Formula  Space group  expt.  Theory  Calculated max. energy gap near EF [eV]  Calculated electronic gap between occupied and empty levels [eV]  Largest atomic spin magnetic moment [Bohr magnetons]
GdBiO3  Cm  GdBiO3 (fluorite-type cubic, Fm-3m): band gap 2.25 eV (powder, UV-Vis diffuse reflectance)  HSE06 hybrid DFT  4.012  4.012  6.914